Calculated properties

## cubic ordered BaZr0.5Ti0.5O3 in Fm-3m, No. 225, substitutional nitrogen impurity at the oxygen site, 8.33% N doping
HSE06 results
theoretical gap between the highest occupied and lowest unoccupied levels: 0.913 eV
total magnetic moment per cell: 1 μB
max. atomic spin moment m_s: 0.549 μB

## ordered Cs0.5K0.5Br, (11-20)-cut slab, thickness ~7 Å, Rb replacing the outermost Cs atoms
PBE results
conduction band minimum below the vacuum level: 1.77 eV

## trigonal Pt3SSe3Te2 in P3m1, No. 156, substitutional bismuth impurity at the selenium site (site 3 of 3), substituted fraction x = 1/12
PBE+D3(BJ) results
electronic density of states near the Fermi level (within about 0.4 eV): 0.342 states/eV per atom

## hexagonal ordered Ta0.8Nb0.2N in P-6m2, No. 187, neutral interstitial hydrogen, 40-atom simulation cell, with respect to the elemental phases
r2SCAN results
formation energy: 1.06 eV

## rhombohedral Ba2HF3 (11-20) surface in R3m, No. 160, 6.6-Å-thick slab
PET-MAD-S 1.6 (machine-learned potential) results
E_surf: 0.52 J/m2

## cubic ZrCd2 in Fd-3m, No. 227, substitutional gold impurity at the cadmium site, substituted fraction x = 1/16
PBE results
substitution energy: -0.47 eV

## monoclinic YGaSc4N6 in P2/m, No. 10, neutral scandium vacancy (site 2 of 2), 24-atom supercell
PBE results
remark: doubtful: the moment doesn't fit the electron count, so bands are partly filled on this k-mesh
theoretical width of the largest electronic gap close to E_F: 0.874 eV
theoretical gap between the highest occupied and lowest unoccupied levels: 0.000 eV

## GaS, sheet, under +1.2% of biaxial strain in its plane
LDA results
ionisation energy: 6.17 eV

## ThCr2Si2-type BaPd2As2 (100) surface, 4.5-Å-thick slab
r2SCAN results
electronic density of states near the Fermi level (within about 0.2 eV): 0.511 states/eV per atom

## alpha-titanous chloride
LDA results
formation enthalpy: -1.89 eV/atom
lab value: formation enthalpy -714.2 kJ/mol (D0_5, 298 K)

## CoCuSi2 in Pmc21, (010) surface, 11.3 Å film
PBEsol results
average distance from each atom to its closest neighbor: 2.283 Å
slab thickness d between the centres of the outermost atoms: 10.01 Å
shortest nearest-neighbor distance: 2.232 Å

## orthorhombic HInO2 in Pmn21, No. 31
r2SCAN+rVV10 results
theoretical direct band gap: 2.578 eV
lab value: optical gap 3.7 eV (at an unstated temperature, by diffuse reflectance, on a powder)

## tetragonal ordered Ta0.5Nb0.5Ru3 in P4/mmm, No. 123, neutral ruthenium vacancy (next to 4 Nb and 8 Ru), 32-atom supercell
rev-vdW-DF2 results
electronic density of states near the Fermi level (within about 0.4 eV): 1.063 states/eV per atom

## LiAg3O2 in Ibam, neutral Li vacancy, 24-atom cell, from the pure elements
PBEsol results
remark: doubtful: it includes the strain energy of another functional's geometry
formation energy: 3.79 eV

## InAlAsSb in P3m1, (11-20) surface, 8.6 Å film
PBEsol results
E_surf: 0.51 J/m2

## monoclinic HfO2 in P21/c, neutral O vacancy (4-fold site), 24-atom cell, O-rich
PBEsol results
remark: doubtful: it includes the strain energy of another functional's geometry
formation energy: 6.57 eV